Q: What does r2SCAN give for La2CoCuSi4 [Amm2]?
A: The ΔEf is -0.69 eV per atom.

Task: estimate the r2SCAN+D3(BJ) result for monoclinic Cu₃ScAl₂Se₆ [C2, #5].
Answer: ΔEf -0.81 eV per atom

Task: estimate the SOGGA result for orthorhombic La₃Ga₄ [Immm, #71] (remark: doubtful: it includes the strain energy of another functional's geometry).
Answer: ΔEf -0.63 eV per atom

Q: What does BEEF-vdW give for tetragonal V₂FePt₉ [P4/mmm, #123]?
A: The ΔEf is -0.34 eV per atom.

Q: What does LDA give for monoclinic InAlNSb [P2₁/m, #11] (remark: doubtful: it includes the strain energy of another functional's geometry)?
A: The ΔEf is -0.41 eV per atom.

Q: What does HSE06 give for Ir3WO8 [Immm]?
A: The ΔEf is -1.12 eV per atom.

Task: estimate the PBEsol result for orthorhombic CaV₂O₄ [Pnma, #62].
Answer: ΔEf -2.59 eV per atom

Q: What does HSE06 give for tetragonal Rh₄Zn₃Bi [I4/mmm, #139] (remark: doubtful: it includes the strain energy of another functional's geometry)?
A: The ΔEf is -0.51 eV per atom.

Task: estimate the PBEsol result for monoclinic Ca₃Cd₂As₄ [C2/m, #12].
Answer: ΔEf -0.80 eV per atom

Q: What does PBEsol give for Ni4Te3SO4 [I4mm] (spins ferromagnetic)?
A: The ΔEf is -0.38 eV per atom.

Task: estimate the SCAN result for hexagonal BaPdO₃ [P6₃/mmc, #194].
Answer: ΔEf -1.75 eV per atom

Task: estimate the PET-OMat-S (machine-learned potential) result for rhombohedral PdCu [R3̄m, #166].
Answer: ΔEf -0.10 eV per atom
Measurements on PdCu (Pm-3m) find a formation enthalpy of -25.3 kJ/mol, or -0.131 eV/atom.

Task: estimate the r2SCAN+rVV10 result for WTiS2Se2 [P3m1].
Answer: ΔEf -0.96 eV per atom

Q: What does r2SCAN+SOC give for orthorhombic BaLa₂Hg₄ [Immm, #71] (remark: doubtful: it includes the strain energy of another functional's geometry)?
A: The ΔEf is -0.64 eV per atom.

Q: What does PBEsol give for triclinic Li₂HAsS₄ [P1, #1]?
A: The ΔEf is -0.55 eV per atom.

Task: estimate the RPA@r2SCAN result for hexagonal ZrPdSi [P6₃mc, #186].
Answer: ΔEf -0.88 eV per atom